Calculated properties

* SnSc$_2$Se$_2$Te$_2$, 2D sheet: rVV10 (remark: doubtful) electron affinity (EA) 5.1 eV
* wurtzite CuCl (P63mc): GW (G0W0@PBEsol) calculated E$_{gap}$ 1.5 eV [measured: CuCl (phase not stated): band gap = 3.4 eV (4.2 K, direct)]
* TiNbGeSi$_3$ (#5), +1% strain applied along the [100] axis: WC D(E$_F$) 0.250 states/eV per atom
* ZrReSe$_4$ (#187), +1.6% strain applied along the [11$\bar{2}$0] axis: PBE+D3(BJ) ⟨ε$_⊥$⟩ -0.665 %
* ordered InSe$_{0.5}$S$_{0.5}$ (#160): PBE+D3(BJ) hole effective mass (harmonic mean over directions) 0.170 mₑ, G$_{VRH}$ 15.45 GPa, Young's modulus (Voigt–Reuss–Hill average) 39.25 GPa, single-crystal elastic constant C11 68.91 GPa, single-crystal elastic constant C12 22.79 GPa
* ordered W$_{0.25}$Mo$_{0.75}$S$_{1.75}$Te$_{0.25}$ (#156), -2% (0001) biaxial strain: HSE06@PBE calculated E$_{gap}$ 0.9 eV
* LiHNb2O6 (R3), at 1.5 GPa: DFT-PBEsol (V − V$_0$)/V$_0$ -0.916 %
* PdSi (#198): SevenNet-0 (machine-learned potential) average volume per atom 14 A^3/atom [measured: PdSi (Pnma): volume = 14.65 Å³/atom (diffraction)]
* ordered CdSe$_{0.8}$Te$_{0.2}$ (#119): Stillinger-Weber (force field) (remark: without LO-TO splitting) highest phonon wavenumber at q = 0 (without LO–TO splitting) 256 cm-1
* 312 MAX phase Ti$_3$C$_2$Ge: PET-OMat-S (machine-learned potential) average volume per atom 12 A^3/atom
* BaFe$_3$Ni$_6$P$_5$ (#194): DFT-PBE largest on-site spin moment 0.090 Bohr magnetons
* hcp Mg (#194), -1.6% (11$\bar{2}$0) biaxial strain: EAM (force field) (remark: without LO-TO splitting) highest phonon wavenumber at q = 0 (without LO–TO splitting) 342 cm-1 [measured: unstrained Mg (hcp, P63/mmc): highest zone-centre phonon = 7.23 THz, or 241 cm⁻¹ (290 K, Γ3+ mode, from force-constant fit to measured phonon data)]
* CdHgZnTe$_3$ (#156): MS2 average volume per atom 32 A^3/atom
* ordered GaP$_{0.5}$Sb$_{0.5}$ (#160), in the unit cell of Ga$_2$PAs: DFT (r2SCAN) (remark: doubtful) DOS within ~0.2 eV of E$_F$ 0.014 states/eV per atom
* ordered Hf$_{0.6}$Ti$_{0.4}$N (#71): PET-OMat-S (machine-learned potential) average volume per atom 11 A^3/atom
* PtTiSi2 (Pmn21): DFT-PBEsol average volume per atom 15 A^3/atom